{"compound": "inverse perovskite Ba3GeO", "space_group": "No. 62", "system": "(001) surface plane, thickness t = 7.4 Å", "method": "HSE", "ionization energy [eV]": 1.8}
{"compound": "As2InK2Li", "space_group": "No. 64", "system": "(010) surface plane, thickness t = 7.8 Å", "method": "TM", "ionization energy [eV]": 2.0}
{"compound": "diamond (carbon)", "system": "(111) surface plane, slab thickness 4.1 Å, H-passivated", "method": "r²SCAN", "ionization energy [eV]": 4.1}
{"compound": "CuGePS", "space_group": "No. 160", "system": "(11-20) surface plane, thickness t = 7.5 Å", "method": "HSE", "ionization energy [eV]": 5.7}
{"compound": "K2NiF4-type O4Sr2V", "system": "(100) surface plane, thickness t = 7.6 Å", "method": "HSE12s", "ionization energy [eV]": 3.4}
{"compound": "BrHK2S", "space_group": "No. 11", "system": "(010) surface plane, thickness t = 14.4 Å", "method": "HSE", "ionization energy [eV]": 5.6}
{"compound": "CoC4N2H4Cl2", "system": "neutral carbon-on-chlorine antisite defect in a sheet, 26 atoms per supercell", "method": "r2SCAN+rVV10", "remark": "doubtful", "ionization energy [eV]": 4.8}
{"compound": "ordered Hg0.2Zn0.8S0.6Se0.4", "space_group": "No. 44", "system": "(100) surface plane, thickness t = 5.9 Å", "method": "GGA-PBEsol", "ionization energy [eV]": 5.7}
{"compound": "BrHORb2", "space_group": "No. 11", "system": "(010) surface plane, thickness t = 11.0 Å", "method": "r2SCAN+rVV10", "ionization energy [eV]": 4.6}
{"compound": "rutile titania", "system": "(001) surface plane, thickness t = 7.4 Å", "method": "LDA", "ionization energy [eV]": 5.7, "measured": "ionisation energy 7.36 eV (single crystal, (001) face, photoelectron spectroscopy)"}
{"compound": "trirutile Cr2O6Te", "system": "(001) surface plane, thickness t = 18.3 Å", "method": "r²SCAN", "ionization energy [eV]": 7.3}
{"compound": "Mg2N3Ta", "system": "(100) thin film, approximately 10 Å in thickness, {11-20}-oriented with respect to the parent hexagonal axes", "method": "GGA-PBEsol", "ionization energy [eV]": 4.8}
{"compound": "ordered PbS0.2Se0.4Te0.4", "space_group": "No. 107", "system": "(010) surface plane, thickness t = 9.3 Å", "method": "HSE", "ionization energy [eV]": 4.7}
{"compound": "Pt2Se3Te", "system": "sheet", "method": "r2SCAN+D3(BJ)", "ionization energy [eV]": 5.4}
{"compound": "strontium trisulfide", "space_group": "No. 113", "system": "(100) surface plane, thickness t = 13.3 Å", "method": "HSE", "ionization energy [eV]": 5.9}
{"compound": "In4GaAs5", "space_group": "I-4m2", "system": "(100) surface, 4.2 Å film", "method": "GGA-PBEsol", "ionization energy [eV]": 5.1}
{"compound": "1T-HfS2", "space_group": "P-3m1", "system": "sheet, 2 layers", "method": "PBE0@PBE", "ionization energy [eV]": 7.3}
{"compound": "lithia", "space_group": "No. 136", "system": "(001) surface plane, thickness t = 18.4 Å", "method": "HISS", "ionization energy [eV]": 6.4}
{"compound": "alpha-quartz GeO2", "space_group": "P3121", "system": "(10-11) surface, 6.9 Å film", "method": "GGA-PBEsol", "ionization energy [eV]": 7.7}
{"compound": "rock-salt strontium polonide", "system": "(001) surface plane, thickness t = 13.5 Å", "method": "HISS+SOC", "ionization energy [eV]": 4.2}
{"compound": "γ-palladium chloride", "system": "ultrathin sheet, layer count 2", "method": "mTASK", "ionization energy [eV]": 6.7}
{"compound": "SrAs", "space_group": "P-6m2", "system": "(11-20) surface, 9.6 Å film", "method": "r²SCAN", "ionization energy [eV]": 2.3}
{"compound": "ordered WS1.5Se0.5", "space_group": "No. 7", "system": "ultrathin sheet, layer count 2", "method": "GGA-PBEsol", "remark": "doubtful", "ionization energy [eV]": 4.9}
{"compound": "ordered In0.6Ga0.4P0.2As0.8", "space_group": "No. 8", "system": "(010) surface plane, thickness t = 6.2 Å", "method": "optPBE-vdW", "ionization energy [eV]": 5.2}
{"compound": "AuInTe3Zr", "space_group": "No. 11", "system": "(010) surface plane, thickness t = 4.1 Å", "method": "GGA-PBEsol", "ionization energy [eV]": 5.4}
{"compound": "potassium dititanate", "space_group": "No. 12", "system": "(010) surface plane, thickness t = 7.5 Å", "method": "r2SCAN+D3(BJ)-ATM", "ionization energy [eV]": 5.7}
{"compound": "Cu2S3Si", "space_group": "No. 44", "system": "(010) surface plane, thickness t = 10.8 Å", "method": "r2SCAN+D4", "ionization energy [eV]": 4.7}
{"compound": "RbAuC2", "space_group": "P4/mmm", "system": "(110) surface, 6.3 Å film", "method": "mBEEF", "ionization energy [eV]": 5.1}
{"compound": "Li2S4SiZn", "space_group": "No. 82", "system": "(100) surface plane, thickness t = 13.8 Å", "method": "r²SCAN", "ionization energy [eV]": 6.5}
{"compound": "InLi2SbSe4", "space_group": "No. 119", "system": "(100) surface plane, thickness t = 5.6 Å", "method": "GGA-PBEsol", "ionization energy [eV]": 4.9}
{"compound": "AsBa3Na3Sb2", "space_group": "No. 189", "system": "(10-10) surface plane, thickness t = 21.6 Å", "method": "revTPSS", "ionization energy [eV]": 2.8}
{"compound": "InAl2P3", "space_group": "Cc", "system": "(010) surface, 5.9 Å film", "method": "GGA-PBEsol", "ionization energy [eV]": 5.5}